[DFT (r2SCAN)] WTiO4 (tungsten titanium oxide) (space group I-4m2, tetragonal), (001) in-plane biaxial strain of +3%, no out-of-plane cell relaxation: density of states within about 0.2 eV of the Fermi energy = 0.433 states/eV per atom, elastic strain energy = 39.54 meV atom⁻¹, average in-plane normal stress (+ tensile, − compressive) = 17.79 GPa
[rVV10] Ge4NF4Cl (space group Cm): formation energy = -1.39 eV/atom
[DFT-PBEsol] Ta2SiGe (space group Pmmm, orthorhombic): bulk modulus B_0 = 184 GPa
[PBE+D3] La2LuAlO6 (lanthanum lutetium aluminum oxide) (space group C2/m, monoclinic), -1.6% [001] uniaxial strain: hole effective mass (harmonic mean over directions) = 1.465 m₀, elastic strain energy = 2.645 meV atom⁻¹, uniaxial normal stress (compression negative) = -4.088 GPa
[PET-OMat-S (machine-learned potential)] PtZrS2Se2, freestanding sheet, both in-plane lattice constants changed by +0.75% (remark: without LO-TO splitting): top zone-centre optical mode = 353 cm^-1
[DFT (LDA)] TlAgI2 (space group P4/mmm): minimum optical phonon frequency ω_min at the Γ point (imaginary modes negative) = -36.80 cm^-1
[MACE-MPA-0 (machine-learned potential)] Hf3NbO8 (hafnium niobium oxide) (space group I-42m, tetragonal): elastic stiffness coefficient c11 = 420.1 GPa, elastic stiffness coefficient c12 = 155.4 GPa, elastic stiffness coefficient c13 = 105.2 GPa, elastic stiffness coefficient c33 = 325.3 GPa, elastic stiffness coefficient c44 = 6.87 GPa
[rSCAN] Hf2CoNi3Si4 (hafnium cobalt nickel silicide) (space group C222, orthorhombic): net magnetization = 0.14 μB/atom
[MACE-MPA-0 (machine-learned potential)] Cd2InPO2 (space group I4/mmm): minimum optical phonon frequency ω_min at the Γ point (imaginary modes negative) = -117.5 cm^-1
[WC] ScInN2 (space group P4/mmm): electron band mass = 0.11 m₀
[DFT (r2SCAN)] CaMnS3 (calcium manganese sulfide) (space group P6_3mc, hexagonal), in the unit cell of SrMnS3 (remark: doubtful): density of states within about 0.2 eV of the Fermi energy = 0.089 states/eV per atom, spin polarization near the Fermi level = -27.44 %
[rSCAN] antiperovskite PbCa3O (space group Pm-3m, cubic), at 3 GPa (remark: doubtful: the differences between the cells may be largely numerical noise or rounding; without LO-TO splitting): top zone-centre optical mode = 328 cm^-1
[hybrid DFT (HSE06)] LaBiAl2O6 (space group P4/mmm): calculated band gap = 4.44 eV
[DFT (r2SCAN)] hcp Y (space group P63/mmc), +1.5% uniaxial strain along [11-20], other dimensions held: density of states within about 0.2 eV of the Fermi energy = 1.877 states/eV per atom, average Fermi velocity = 2.793 10⁵ m/s, elastic strain energy = 1.667 meV atom⁻¹, uniaxial normal stress (compression negative) = 1.125 GPa
[DFT-PBEsol] zinc-blende GaN (space group F-43m), +2.4% biaxial strain in the (110) plane (remark: without LO-TO splitting): top zone-centre optical mode = 517 cm^-1 [experiment: unstrained GaN (F-43m): highest zone-centre phonon 552 cm⁻¹]
[GW (G0W0@PBE)] Sc2InAlN4 (scandium indium aluminum nitride) (space group P3m1, trigonal): calculated band gap = 2.43 eV